{"compound": "OsTe2Br12", "space_group": "C2/m, No. 12", "method": "optB88-vdW", "remark": "doubtful: it includes the strain energy of another functional's geometry", "energy of formation [eV/atom]": -0.56}
{"compound": "Pd6In2SnSb", "space_group": "P-6m2, No. 187", "method": "SevenNet-0 (machine-learned potential)", "volume [Å³/atom]": 19.4}
{"compound": "Li4FeAs2", "space_group": "Immm, No. 71", "method": "vdW-DF2", "net moment [μB/atom]": 0.36}
{"compound": "CsNaTlBi", "space_group": "R3m, No. 160", "method": "DFT-LDA", "computed band gap [eV]": 0.15}
{"compound": "Sr2Bi2O7", "space_group": "C2/m, No. 12", "method": "DFT (PBEsol)", "computed smallest direct gap [eV]": 1.086}
{"compound": "VMnFeAl", "space_group": "F-43m, No. 216", "method": "r2SCAN meta-GGA", "remark": "doubtful", "net moment [μB/atom]": 1.01, "lab value": "saturation moment per atom = 0.21 μB (quaternary Heusler with Fe/Mn disorder, 3 K, isothermal magnetization)"}
{"compound": "HgPbSe", "space_group": "P4/nmm", "method": "PET-OMat-S (machine-learned potential)", "shear modulus (Hill average) [GPa]": 11.20, "Young's modulus (Hill average) [GPa]": 27.61, "Poisson's ratio (Hill average)": 0.233, "longitudinal speed of sound in a polycrystal [km/s]": 1.927, "transverse speed of sound in a polycrystal [km/s]": 1.137, "elastic Debye temperature [K]": 119.2}
{"compound": "FeCo15Ni4", "space_group": "P4/mmm, No. 123", "method": "vdW-DF2", "net moment [μB/atom]": 1.49}
{"compound": "Y2S3", "space_group": "Fddd, No. 70", "method": "DFT (PBEsol)", "hole mass (harmonic mean over directions) [m_e]": 0.595}
{"compound": "ordered Cs2AgAs0.5Sb0.5", "space_group": "Amm2, No. 38", "method": "mTASK", "hole mass (harmonic mean over directions) [m_e]": 1.859}
{"compound": "Ga2B2N3As", "space_group": "P3m1, No. 156", "method": "r2SCAN+rVV10", "lattice constant a [Å]": 2.626, "lattice constant c [Å]": 16.98, "density [g/cm³]": 4.552, "mean distance to the nearest neighbour [Å]": 1.873}
{"compound": "VCo3", "space_group": "Pm-3m", "method": "MS2", "computed band gap [eV]": 0.00}